| formula | symmetry | system | method | remark | result | experimental value |
|---|---|---|---|---|---|---|
| intermetallic WMo3Cu2Al10 | Cmmm, #65 | neutral Al-site vacancy (next to 6 Al, 2 Cu, 3 Mo and 1 W), periodic cell with 32 atoms | r2SCAN | - | average DOS within approximately ±0.4 eV of the Fermi level 0.427 states/eV per atom | - |
| In2Ga6AsPBi6 | Imm2, #44 | - | PBEsol | - | formation energy per atom 0.01 eV atom⁻¹ | - |
| BaPd4B | Pnma | neutral Ba vacancy, 24-atom cell | r²SCAN+rVV10 | - | average DOS within approximately ±0.4 eV of the Fermi level 0.288 states/eV per atom | - |
| barium nickel silicide (BaNi2Si) | P6_3/mmc, #194 | (10-10)-oriented surface, 13.9 Å thick film | HSE06 | doubtful: it includes the strain energy of another functional's geometry | surface energy σ 1.16 J/m^2 | - |
| NiSeO3 | Pnma, #62 | - | r2SCAN | not the ground state | net magnetization 0.40 μB/atom | - |
| barium strontium chromium oxide (BaSrCrO4) | P2_1/m, #11 | (110)-oriented surface, 8.0 Å thick film | HSE06 | - | E_vac − E_VBM 3.97 eV | - |
| intermetallic ScZrRuIn | P4mm, #99 | Nb on the Sc site, site fraction 1/8 | r²SCAN+D3(BJ)-ATM | - | substitution energy E_sub 1.74 eV | - |
| intermetallic Fe5Co3Pt2 | P4/mmm, #123 | - | PBEsol | - | average DOS within approximately ±0.2 eV of the Fermi level 0.787 states/eV per atom; spin polarization near the Fermi level -56.94 %; G_VRH 93.74 GPa; Young's modulus E in the Hill approximation 245.8 GPa; elastic modulus C11 328.7 GPa; elastic modulus C12 120.9 GPa | - |
| CuAu-type InCuS2 | - | Cd on the In site, site fraction 1/8 | r2SCAN | - | substitution energy E_sub 0.35 eV | - |
| Zn5S2Se3 | Cm | - | PBEsol | - | length of lattice vector a 6.760 Å; b-axis lattice constant 3.903 Å; lattice constant c 16.10 Å | - |
| TiCo2Al | - | (100) film, about 9 Å thick (on the ordered crystal's own axes) | HSE06 | doubtful: the cells may be in different spin or electronic states, so their differences needn't come from the stated change | average DOS within approximately ±0.2 eV of the Fermi level 0.456 states/eV per atom | - |
| RhPSe | P2_13, #198 | - | BEEF-vdW | - | 50th-percentile optical transition energy 2.809 eV | - |
| intermetallic Ir2Co3 | I4/mmm, #139 | Fe on the Ir site, site fraction 1/10 | MACE-MPA-0 (machine-learned potential) | - | substitution energy E_sub -0.20 eV | - |
| Bi10Se3 | R-3m | Te substituting for Se (3-fold site), 1 in 12 | r²SCAN+D3(BJ)-ATM | - | calculated energy separation between the highest filled and lowest empty states 0.000 eV | - |
| Ru3RhAl4 | P4/mmm | - | rVV10 | doubtful | average DOS within approximately ±0.4 eV of the Fermi level 0.612 states/eV per atom | - |
| strontium silver chromium telluride (SrAgCrTe3) | P2_1/m, #11 | - | PBEsol | - | G_VRH 19.55 GPa; Young's modulus E in the Hill approximation 50.84 GPa; highest spin moment of any atom 3.099 μB; Hill-averaged Poisson ratio 0.300; longitudinal wave speed c_L in a polycrystal 3.195 km s⁻¹; speed of sound (shear waves, polycrystal) 1.706 km s⁻¹ | - |
| intermetallic Ti3Bi | Pm-3n, #223 | Si on the Bi site, site fraction 1/8 | r2SCAN | - | average DOS within approximately ±0.4 eV of the Fermi level 1.302 states/eV per atom | - |
| In3CuAu2Y2Ca | Cm, #8 | Pt on the Au site, site fraction 1/6 | HSE06 | - | substitution energy E_sub -0.86 eV | - |
| intermetallic Co7Ag | Cm, #8 | - | r2SCAN | - | net magnetization 1.57 μB/atom | - |
| strontium arsenide (SrAs) | P-6m2, #187 | (11-20)-oriented surface, 14.4 Å thick film | PBEsol | doubtful | average DOS within approximately ±0.2 eV of the Fermi level 0.266 states/eV per atom | - |
| Ge9Si2C | P3m1 | Bi substituting for Si (site 2 of 2), 1 in 6 | GFN1-xTB (tight binding) | - | average DOS within approximately ±0.4 eV of the Fermi level 0.174 states/eV per atom | - |
| Ac3O4I | P4/mmm, #123 | Se on the I site, site fraction 1/4 | HSE06 | - | substitution energy E_sub 2.41 eV | - |
| molybdenum rhenium sulfide (MoReS4) | Pm, #6 | sheet, 2 ML | rVV10 | - | calculated band gap 0.20 eV | - |
| MoWS3Se | - | neutral S-on-W antisite defect in a sheet, periodic cell with 36 atoms | HSE12 | doubtful | E_vac − E_VBM 5.92 eV | - |
| tantalum niobium phosphide (TaNbP2) | Pc, #7 | neutral Ta-on-P antisite defect (site 2 of 2), 32-atom simulation cell, with respect to the elemental phases | PET-MAD-S 1.6 (machine-learned potential) | - | E_form 5.31 eV | - |
| intermetallic Rh2CoAl | P3m1, #156 | (11-20)-oriented surface, 5.4 Å thick film | PBEsol | - | work function Φ 4.66 eV | - |
| tantalum nickel germanide (Ta2NiGe) | P2_1/m, #11 | - | r2SCAN | - | length of lattice vector a 5.114 Å; b-axis lattice constant 3.606 Å; lattice constant c 7.058 Å; theoretical density 13.40 g/cm^3; average nearest-neighbor distance 2.451 Å; β (conventional cell) 110.1 deg | - |
| Sr3SiO | Pnma | (001) surface, 14.1 Å film | HSE06 | - | calculated minimum vertical band gap 0.415 eV | Sr3SiO (Pnma): optical gap = 0.84 eV (from a Tauc plot for a direct gap, at room temperature, by diffuse reflectance, on a pressed powder) |
| intermetallic YNiSn | P-62m, #189 | - | optPBE-vdW | - | average DOS within approximately ±0.2 eV of the Fermi level 0.396 states/eV per atom | - |
| magnesium nickel silicide (MgNi2Si2) | I4/mmm, #139 | (100)-oriented surface, 11.4 Å thick film | r2SCAN | - | work function Φ 4.64 eV | - |
| molybdenum arsenide (MoAs) | P-6m2, #187 | (11-20)-oriented surface, 5.0 Å thick film | PBEsol | - | work function Φ 4.63 eV | - |
| intermetallic Hf2Sn | I4/mcm, #140 | As on the Sn site, site fraction 1/8 | r2SCAN | - | average DOS within approximately ±0.4 eV of the Fermi level 0.393 states/eV per atom | - |